DFT results

compound & space group & case & functional & remark & result & experimental value \\
\hline
hafnium tungsten titanium oxide (HfWTi$_2$O$_8$) & Pmmm & - & SevenNet-l3i5 (machine-learned potential) & - & atomic volume 11.7 Å^3/atom & - \\
Ge2As2STe4 & Cm & - & PET-OMAD-S (machine-learned potential) & - & lowest optical phonon frequency at Γ (imaginary shown as negative) -114.0 cm-1 & - \\
beta-MgPd$_3$ & - & - & r2SCAN & - & atomic volume 15.2 Å^3/atom & - \\
molybdenum tetraboride & Immm & +1% (001) biaxial strain & PET-MAD-S 1.6 (machine-learned potential) & - & strain energy 3.238 meV per atom; average in-plane stress (σ$_{xx}$ + σ$_{yy}$)/2 (tensile > 0) 6.046 GPa & - \\
B1 gallium mononitride & - & - & PBE & - & G$_{VRH}$ 139.3 GPa; Hill Young's modulus E$_H$ 341.9 GPa; relative energy vs. the wurtzite polymorph 478.7 meV per atom; Voigt-Reuss-Hill Poisson ratio ν$_{VRH}$ 0.227; speed of sound (longitudinal, polycrystalline) 7.438 km/s & GaN (P63mc): Young's modulus = 308 GPa (single crystal), Poisson's ratio = 0.23 (biaxial strain, survey of literature data, x-ray lattice strain), longitudinal speed of sound = 7.799 km/s (single crystal, average of measured single-crystal elastic constants); GaN (wurtzite, P63mc): shear modulus = 121 GPa (single crystal, indentation) \\
WS2 & - & sheet & rSCAN & - & E$_{vac}$ − E$_{CBM}$ 4.04 eV & - \\
ordered Si$_{0.5}$Ge$_{0.5}$ & P$\bar{3}$m1 & lattice fixed to that of SiSn & PET-MAD-S 1.6 (machine-learned potential) & without LO-TO splitting & top zone-centre optical mode 385 cm-1 & Si0.5Ge0.5 (diamond-type random alloy, Fd-3m): highest zone-centre phonon = 490 cm⁻¹ (film, 300 K, Raman scattering) \\
PbSiGe2 & Pmm2 & on the lattice of SnSiGe2 & rSCAN & doubtful & density of states N(E) averaged over approximately E$_F$ ± 0.2 eV 0.032 states/eV per atom & - \\
ordered Sn$_{0.25}$Si$_{0.25}$Ge$_{0.5}$ & P3m1 & under 6 GPa pressure & rSCAN & - & density of states N(E) averaged over approximately E$_F$ ± 0.2 eV 0.059 states/eV per atom & - \\
cadmium zinc chloride (Cd$_2$ZnCl$_6$) & C2/m & (010) in-plane biaxial strain of +1.6%, no out-of-plane cell relaxation & PBE+D3(BJ) & - & conduction-band effective mass 0.39 mₑ & - \\
ZrSi2 & Fddd & - & PBEsol & - & density of states N(E) averaged over approximately E$_F$ ± 0.2 eV 0.336 states/eV per atom & - \\
Hg4S3Se & P3m1 & on the lattice of Cd4S3Se & r2SCAN & - & mean distance to the closest neighbouring atom 2.560 Å; average nearest-neighbor distance at the 4-coordinate Hg site 2.574 Å & - \\